In the lab, Rb (Im-3m) shows a volume of 88.70 Å³/atom (90 K, diffraction). We ran r²SCAN on Rb (P63/mmc) and found that its atomic volume is 95.4 Å³ per atom.
When Hf2BN (R3m) is calculated with r²SCAN, the atomic volume is 12.4 Å³ per atom.
When TiFeRu2 (Fm-3m) is calculated with r²SCAN, the atomic volume is 13.8 Å³ per atom.
When ZrO2 (P21/c) is measured, the volume is 11.73 Å³/atom (298 K, diffraction). We ran r2SCAN+rVV10 on monoclinic ZrO2 and found that its atomic volume is 11.7 Å³ per atom.
When Li7RuRh (P3m1) is calculated with r²SCAN, the atomic volume is 14.0 Å³ per atom.
When MgZn2TeO6 (R3) is calculated with r²SCAN, the atomic volume is 10.6 Å³ per atom.
We ran rev-vdW-DF2 on NaBiF4 (P3) and found that its atomic volume is 13.4 Å³ per atom.
We ran r²SCAN on Be2Re2N3 (P-3m1) and found that its atomic volume is 9.2 Å³ per atom.
When Rb2SnO2 (P212121) is measured, the volume is 24.10 Å³/atom (diffraction). When Rb2SnO2 (P212121) is calculated with r2SCAN+rVV10, the atomic volume is 23.6 Å³ per atom.
In experiments on MgWO4 (P2/c), the volume is 10.98 Å³/atom (diffraction). When MgWO4 (C2/m) is calculated with r2SCAN+rVV10, the atomic volume is 10.9 Å³ per atom.
We ran r²SCAN on Ta4ReC5 (R3m) and found that its atomic volume is 10.9 Å³ per atom.
When ThSnO3 (P4/nmm) is calculated with r2SCAN+rVV10, the atomic volume is 15.8 Å³ per atom.
When CsCd2As2H (I4mm) is calculated with r²SCAN, the atomic volume is 26.2 Å³ per atom.
We ran r²SCAN on ScInS2Cl2 (P2/c) and found that its atomic volume is 24.8 Å³ per atom.
When SrY2Te3Se3 (Pmmn) is calculated with r2SCAN+rVV10, the atomic volume is 27.3 Å³ per atom.
When Li8Ca3MgF16 (I4/mmm) is calculated with r²SCAN, the atomic volume is 10.2 Å³ per atom.
When CaCl2F12 (P4/nbm) is calculated with r²SCAN, the atomic volume is 13.7 Å³ per atom.
We ran GGA-PBEsol on ZrPtP (Pnma) and found that its atomic volume is 15.7 Å³ per atom.
Measurements on Cs2PdCl4 (P4/mmm) find a volume of 36.76 Å³/atom (diffraction). We ran r2SCAN+rVV10 on Cs2PdCl4 (P4/mmm) and found that its atomic volume is 36.0 Å³ per atom.
We ran r²SCAN on HfMoB4 (P6/mmm) and found that its atomic volume is 9.3 Å³ per atom.
We ran HSE on LiAlS2 (I-42d) and found that its atomic volume is 19.8 Å³ per atom.
We ran r²SCAN on TiNb2Ge (P42/mmc) and found that its atomic volume is 16.7 Å³ per atom.
When Tc2RhSi2 (I4/mmm) is calculated with r²SCAN, the atomic volume is 13.0 Å³ per atom.
When Sc3Ta3O2Se10 (P-1) is calculated with r2SCAN+rVV10, the atomic volume is 22.6 Å³ per atom.